Simulation summary

| crystal | symmetry | case | method | remark | result | observed |
|---|---|---|---|---|---|---|
| monoclinic ordered InTe₀.₅Se₀.₅ | Cm | [010] axis strained uniaxially by +1% | rVV10 | doubtful: it relaxed to a cell whose proportions differ from the given one's by over 8%; without LO-TO splitting | highest optical phonon frequency at Γ 186 cm-1 | - |
| tetragonal CdRb₂F₂Cl₂ | I4/mmm | external pressure of 3 GPa | HSE | - | theoretical minimum direct energy gap 5.752 eV | - |
| tetragonal ZnMgTi₂La₄N₂ | I4/mmm | - | r²SCAN | - | volume per atom 23.1 Å³ per atom | - |
| cubic PtCo₄Ti | F-43m | - | GGA-PBEsol | - | total magnetic moment per atom 0.91 μ_B/atom | - |
| tetragonal NiCoLaAs₂ | I-4m2 | [001] axis strained uniaxially by -3% | HSE | doubtful | volume per atom 17.6 Å³ per atom | - |
| GaAlB2P4 | Amm2 | -1% biaxial strain in the (001) plane | GGA-PBEsol | - | theoretical bandgap 0.46 eV | - |
| CaBiAsO6 | P312 | - | DFT-LDA | - | directionally averaged hole effective mass (harmonic mean) 3.639 m₀ | - |
| rhombohedral barium carbonate | R3m | under biaxial strain of +1% in the (0001) plane | GGA-PBEsol | - | volume per atom 14.8 Å³ per atom | unstrained BaCO3 (Pnma): volume 15.22 Å³/atom (diffraction) |
| 2H-tungsten diselenide | - | (0001)-plane biaxial strain: +4.5%, cell clamped out of plane | GFN1-xTB (tight binding) | - | strain energy 45.15 meV per atom; average in-plane normal stress (+ tensile, − compressive) 7.838 GPa | - |
| monoclinic Al₂Ga₂AsSb₃ | Cm | at the lattice parameters of Ga₂Al₂PSb₃ | r²SCAN | - | mean nearest-neighbor separation 2.544 Å; average As-site bond length (4 nearest neighbors) 2.484 Å | - |
| MgAgAs-type PtTiGe | - | under biaxial strain of -3% in the (110) plane | r²SCAN | - | mass density 10.31 g/cm3; mean nearest-neighbor separation 2.520 Å; shortest bond length from Ge to its first coordination sphere 2.522 Å; longest Ge–neighbour distance in the first coordination sphere 2.573 Å; strain perpendicular to the (110) plane 2.546 % | - |
| 1T-hafnium disulfide | P-3m1 | under biaxial strain of -0.75% in the (0001) plane | QSGW | - | theoretical bandgap 2.20 eV | unstrained HfS2 (P-3m1): band gap 2.0 eV (indirect) |
| tetragonal PdTa₂ | P4/nmm | - | GGA-PBEsol | - | heat of formation -0.27 eV atom⁻¹ | - |
| rhombohedral Zn₃CdSe₂Te₂ | R3m | - | PET-OMat-S (machine-learned potential) | - | lowest zone-center optical phonon frequency (negative if imaginary) 27.32 cm-1 | - |
| cubic NiCa₄ | Pm-3m | - | HISS | - | bulk modulus 24 GPa | - |
| tetragonal Ca₂Rb₂H₄ClF | I4/mmm | - | r²SCAN+SOC | - | volume per atom 20.3 Å³ per atom | - |